Simulation summary

When a (110)-oriented surface of Al3CuIrNi (P4mm) (8.4 Å thick film) is calculated with PBE, the surface energy per unit area is 1.42 J/m2.
We ran r²SCAN on Cd3S4TeZn2 (I-4m2) and found that its hole effective mass (harmonic mean over directions) is 0.517 mₑ and its enthalpy of mixing ΔH_mix from the I-4m2 end members Zn5S4Te and Cd5S4Te is 15.03 meV/atom.
We ran PBEsol on FeS2Zr6 (P-62m) and found that its volume is 17.7 Å^3/atom.
When a (10-10)-oriented surface of ordered PbS0.75Se0.25 (R-3m) (4.9 Å thick film) is calculated with revPBE (remark: doubtful: it includes the strain energy of another functional's geometry), the surface energy per unit area is 0.22 J/m2.
We ran LDA on a neutral vacancy on the N sublattice (next to 3 Si) in ordered Ge1.5Si1.5N4 (P-6) (28-site supercell) and found that its largest atomic spin magnetic moment is 0.243 μB.
When the (001) surface of AgTcO4 (I41/a) (11.1 Å film) is calculated with LDA, the VBM depth below vacuum is 7.09 eV.
We ran PBEsol on Ag2AlInO4 (P-31m) and found that its volume is 12.7 Å^3/atom.
We ran PBEsol on a (111)-oriented surface of fcc ruthenium (6.5 Å thick film) and found that its workfunction is 5.17 eV. In the lab, Ru (P63/mmc) shows a work function of 4.73 eV (contact potential difference).
We ran PBE on GeHfO8TiZr (Pmmm) and found that its mean interatomic distance between zirconium and its 6 nearest neighbouring atoms is 2.096 Å.
When a (001)-oriented surface of rubidium fluoride (Fm-3m) (10.9 Å thick film) is calculated with HSE06@PBE, the VBM depth below vacuum is 7.42 eV.
We ran PBE on a substitutional Mn atom in hexagonal close-packed iridium (x_Mn = 2.78%) and found that its cell parameter a is 2.747 Å, its cell parameter along the c axis is 4.443 Å, its average of the 12 shortest interatomic distances from the doping site is 2.716 Å and its relative change in mean atomic volume is -0.434 %.
When Ti2SiO6 (C2) is calculated with PBEsol, the mean clamped-ion dielectric constant is 3.208 and the orientationally averaged refractive index in the long-wavelength limit is 1.791.
When a (001)-oriented surface of rocksalt niobium monocarbide (Fm-3m) (9.0 Å thick film) is calculated with PBEsol (remark: doubtful: it includes the strain energy of another functional's geometry), the surface energy per unit area is 1.63 J/m2. Measurements on NbC (Fm-3m) find a mean surface energy of 2.35 J/m².
We ran vdW-DF-cx on a (001)-oriented surface of cobalt (Fm-3m) (8.8 Å thick film) (remark: doubtful: it includes the strain energy of another functional's geometry) and found that its surface energy per unit area is 3.32 J/m2. As measured, Co (Fm-3m) has a mean surface energy of 2.282 J/m² (high temperature, near melting point).
We ran PBE+D3(BJ) on a sheet of SSeSn (P3m1) (thickness of 2 layers) and found that its nearest-neighbor distance averaged over all atoms is 2.644 Å, its thickness t measured between outermost atomic centres is 8.949 Å and its avg. interlayer spacing is 5.814 Å.
When a (11-20)-oriented surface of GeSeSnTe (R3m) (6.3 Å thick film) is calculated with PBE (remark: doubtful: it includes the strain energy of another functional's geometry), the surface energy per unit area is 0.32 J/m2.
We ran LDA on the (11-20) surface of Na2ClBr (R-3m) (15.9 Å film) and found that its surface energy per unit area is 0.39 J/m2.
We ran PET-OMat-S+D3(BJ) (machine-learned potential) on a neutral Ga-on-Y antisite defect in AlC2GaY6 (Fm-3m) (30-atom simulation cell, with respect to the elemental phases) and found that its E_f is 1.53 eV.
When the (110) surface of rutile GeO2 (P42/mnm) (9.4 Å film) is calculated with PBE, the calculated min. direct gap is 1.542 eV. When bulk GeO2 (rutile, P42/mnm) is measured, the band gap is 4.68 eV (10 K, optical absorption).
When a (100)-oriented surface of lithium zinc thiophosphate (I-4) (5.7 Å thick film) is calculated with PET-OMat-S (machine-learned potential), the surface energy per unit area is 0.22 J/m2.
When Al4Ta (C2/m) is calculated with PBEsol, the D(E) averaged from about 0.4 eV below to about 0.4 eV above EF is 0.507 states/eV per atom.
We ran PBE on Al substituting for Ge (site 4 of 4) in SiGe7 (Cmm2) (under -1% of biaxial strain in the (110) plane, 1 in 28) (remark: doubtful: it includes the strain energy of another functional's geometry) and found that its ΔE_sub is 0.20 eV.
We ran PBE0@PBE on a sheet of alpha-platinum dioxide (P6_3mc) (thickness of 5 layers) (remark: doubtful) and found that its electron affinity χ is 4.85 eV.
We ran r²SCAN on Sn on the Zr site in Hf2N5Ti2Zr (R3m) (1 of 4 replaced) (remark: doubtful: it includes the strain energy of another functional's geometry) and found that its ΔE_sub is 6.78 eV.
When GePdPt (Pm) is calculated with PBEsol, the formation energy per atom is -0.50 eV atom⁻¹.
We ran r²SCAN on a (111)-oriented surface of calcium chloride (Fm-3m) (15.3 Å thick film) and found that its nearest-neighbor distance averaged over all atoms is 2.902 Å, its film thickness measured between the outermost atomic centers is 13.79 Å and its smallest interatomic separation is 2.881 Å.
When a (010)-oriented surface of ordered Si0.25Ge0.75 (Imm2) (hydrogen-terminated film, 13.1 Å thick) is calculated with optB86b-vdW, the VBM depth below vacuum is 4.44 eV.
We ran MACE-MPA-0 (machine-learned potential) on O9Pb3Sn2Zr (Amm2) and found that its volume is 14.7 Å^3/atom.
When a (11-20)-oriented surface of ordered Sn0.25Si0.25Ge0.5 (R3m) (hydrogen-terminated film, 4.1 Å thick) is calculated with PBE+D3(BJ), the electron affinity χ is 2.88 eV.
When the (11-20) surface of wurtzite AlN (P63mc) (4.7 Å film) is calculated with HSE06@PBE, the VBM depth below vacuum is 6.25 eV. In the lab, AlN (P63mc) shows an ionisation energy of 9.5 eV (air-exposed epitaxial film, unchanged after sputter and anneal, synchrotron ARUPS).
We ran PBEsol on a neutral vacancy on the Ba sublattice (site 1 of 3) in Ba3CdF8 (Pm) (24-site supercell) and found that its net spin magnetic moment per cell is 2 μB and its largest atomic spin magnetic moment is 0.397 μB.
We ran PBE+D3(BJ) on a sheet of CGe2O2 (I-4m2) (1 monolayer) and found that its calculated energy band gap is 1.74 eV.